Computed values

1. TiGeO4 [P-4m2]: LDA computed electronic band gap 1.73 eV
2. CuAlSSe [R3m], (11-20) biaxial strain, ε_∥ = -2.25%, ε_⊥ = 0: PBEsol+D3(BJ) (remark: doubtful: the gap is so narrow that the bands may be crossed or inverted) computed electronic band gap 0.11 eV
3. LiAgIn2Te4 [I-4]: PET-OMAD-S (machine-learned potential) (remark: without LO-TO splitting) highest-frequency Γ mode without LO–TO splitting 331 cm⁻¹
4. rutile titanium dioxide, sheared by +1.5% between the [001] and [100] axes: GFN1-xTB (tight binding) reciprocal of the direction-averaged inverse hole effective mass 0.855 m_0, ΔE vs. the undeformed cell 0.668 meV per atom, shear component of the stress tensor 1.531 GPa; vs measured: unstrained TiO2 (anatase, I41/amd): hole mass 0.8 m_e (298 K)
5. wurtzite indium phosphide [P63mc], uniaxial strain ε = +3% along [0001]: r2SCAN V/N 26.2 Å³/atom; vs measured: unstrained InP (F-43m): volume 25.41 Å³/atom (diffraction)
6. LaAlSe3 [I-4m2]: PBE (remark: doubtful: the gap is so narrow that the bands may be inverted) effective mass of electrons 0.42 m_0
7. Au3Cu5Sn8 [Pm], +3% uniaxial strain along [001], other dimensions held: r2SCAN density of states within about 0.4 eV of the Fermi energy 0.316 states/eV per atom
8. titanium trisulfide [P21/m], (001) in-plane biaxial strain of -0.75%: PBE+D3(BJ) a 4.861 Å, lattice parameter b 3.350 Å, length of lattice vector c 8.693 Å, density 3.406 g/cm3, mean nearest-neighbour distance 2.246 Å, shortest Ti–X distance (X in the first shell) 2.448 Å; vs measured: TiS3 (P21/m): a = 4.948, b = 3.379, c = 8.748 Å (single crystal, single-crystal X-ray diffraction, on the paper's own axes); unstrained TiS3 (P21/m): density 3.25 g/cm³ (x-ray)
9. Sc3B5N8 [P3m1], using the Al3B5N8 cell parameters: r²SCAN+D3(BJ)-ATM computed electronic band gap 0.00 eV
10. niobium tungsten oxide NbWO4 [P-6m2], (0001) in-plane biaxial strain of +1.5%: PBE+D3(BJ) density of states within about 0.2 eV of the Fermi energy 0.426 states/eV per atom, average in-plane stress (tensile positive) 8.774 GPa
11. ordered In0.5Ga0.25Al0.25N [Cm], uniaxial strain ε = +1% along [100]: PBE a 12.48 Å, lattice parameter b 3.354 Å, length of lattice vector c 5.868 Å, density 5.859 g/cm3, mean nearest-neighbour distance 1.992 Å, shortest Ga–X distance (X in the first shell) 1.935 Å
12. B1 titanium carbide: PBEsol density of states within about 0.2 eV of the Fermi energy 0.149 states/eV per atom, mean Fermi velocity ⟨v_F⟩ 5.602 10⁵ m/s
13. InGa2As3 [P63mc]: GFN1-xTB (tight binding) bulk modulus 60 GPa
14. ordered Sn0.5Si0.5O2 [P321]: PBE effective mass of electrons 0.50 m_0
15. zinc selenide [R3m], (0001) in-plane biaxial strain of +0.5%: PBE+D4 effective mass of electrons 0.10 m_0; vs measured: unstrained ZnSe (phase not stated): electron mass 0.16 m_e (4.2 K, photoluminescence)
16. niobium phosphide [I41md]: r2SCAN V/N 15.9 Å³/atom
17. Bi4O3S3 [C2]: HSE03 computed electronic band gap 1.14 eV
18. zinc-blende gallium nitride: GW (G0W0@PBE) computed electronic band gap 2.92 eV; vs measured: band gap 3.23 eV (cubic, 300 K)
19. CrCo3Ge2O8 [Imma]: PBE+U maximum local spin moment 3.310 μ_B
20. tungsten vanadium silicide W3VSi5 [Imm2]: SevenNet-0 (machine-learned potential) G_H 43.02 GPa, aggregate Young's modulus Y (VRH) 120.4 GPa
21. AgCoSi2O6 [C2/c]: PBE+U maximum local spin moment 2.740 μ_B
22. ordered ZnS0.5Se0.5 [P-4m2], (001) in-plane biaxial strain of -2.4%: PBEsol ΔE vs. the undeformed cell 6.976 meV per atom, average in-plane stress (tensile positive) -2.206 GPa
23. NbWMo2S8 [P3m1]: GFN1-xTB (tight binding) (remark: without LO-TO splitting) highest-frequency Γ mode without LO–TO splitting 441 cm⁻¹
24. ordered RuGe0.25Si0.75 [R3], uniaxial strain ε = +4.5% along [0001]: PBEsol a 6.588 Å, length of lattice vector c 8.626 Å, density 8.623 g/cm3, mean nearest-neighbour distance 2.397 Å, shortest Ge–X distance (X in the first shell) 2.492 Å, distance from germanium to the furthest atom in its first coordination sphere 2.985 Å
25. MoSeTe [P-6m2], (0001) biaxial strain, ε_∥ = +2.25%, ε_⊥ = 0: PBEsol (remark: doubtful: the gap is so narrow that the bands may be inverted) effective mass of electrons 0.64 m_0
26. wurtzite indium arsenide [P63mc]: PBEsol (remark: without LO-TO splitting) highest-frequency Γ mode without LO–TO splitting 210 cm⁻¹; vs measured: InAs (P63mc): highest zone-centre phonon 217.2 cm⁻¹ (nanostructure, 78 K, Raman scattering)
27. V11MnB6C2 [P2/m]: PBE total magnetic moment per atom 0.00 Bohr magnetons per atom
28. ZrTiO4 [Pmn21], +2% uniaxial strain along [100]: PET-MAD-S 1.6 (machine-learned potential) ΔE vs. the undeformed cell 3.419 meV per atom, stress along the uniaxial loading direction (positive for tension) 2.912 GPa
29. Mn3PtAs [P-4m2]: TPSS density of states within about 0.4 eV of the Fermi energy 0.597 states/eV per atom, maximum local spin moment 3.774 μ_B
30. CuAlC2O6 [R-3]: r2SCAN lowest zone-center optical phonon frequency (negative if imaginary) 98.76 cm⁻¹
31. scandium indium oxide Sc3InO6 [Pc]: SevenNet-0+D3(BJ) (machine-learned potential) V/N 11.6 Å³/atom
32. Li2NbAsO6 [R3], uniaxial strain ε = +1.5% along [0001]: PBEsol a 5.045 Å, length of lattice vector c 14.19 Å, density 4.424 g/cm3, mean nearest-neighbour distance 1.907 Å, shortest Nb–X distance (X in the first shell) 1.915 Å, distance from niobium to the furthest atom in its first coordination sphere 2.080 Å